crystal; space group; system; theory; remark; result; experiment
ordered Mg0.25Zn0.75F2; Immm, #71; -; PBEsol+D3(BJ); doubtful: it includes the strain energy of another functional's geometry; formation energy per atom -2.58 eV per atom; -
ordered MoS0.5SeTe0.5; P21/m, #11; 2D slab, layer count 2; PBE+D3(BJ); -; E_vac − E_VBM 5.20 eV; -
Li2SiO3; Cmc21; -; r2SCAN meta-GGA; -; "lattice parameter a 9.359 Å; b lattice parameter 5.357 Å; cell length c 4.644 Å"; a = 9.394, b = 5.404, c = 4.649 Å (298 K, diffraction, on the paper's own axes)
ordered NbWS2Te0.5Se1.5; -; 2D slab; DFT (PBEsol); -; "mean nearest-neighbour distance 2.467 Å; vertical distance between the top and bottom atoms 3.514 Å; lattice parameter a 6.624 Å; b lattice parameter 11.50 Å; average nearest-neighbor distance around Se (CN = 3) 2.561 Å; average nearest-neighbor distance around Te (CN = 3) 2.751 Å"; -
ZrTe2; P-3m1, #164; 2D slab, layer count 2; WC; -; DOS near EF (about ±0.2 eV) 0.321 states/eV per atom; -
w-BN; -; C on the N site (C_N), sublattice concentration 1/24; MACE-MPA-0 (machine-learned potential); -; energy of substitution 2.92 eV; -
TaP; P-6m2, #187; (11-20) slab, 11.6 Å thick film; DFT (PBEsol); -; vacuum work function 3.97 eV; -
2H-Si; -; neutral lattice vacancy (V_Si), 36-atom supercell; r2SCAN meta-GGA; -; "average outward relaxation of the first-neighbor shell around the defect -0.101 Å; displacement d_max of the most displaced host atom 0.187 Å"; -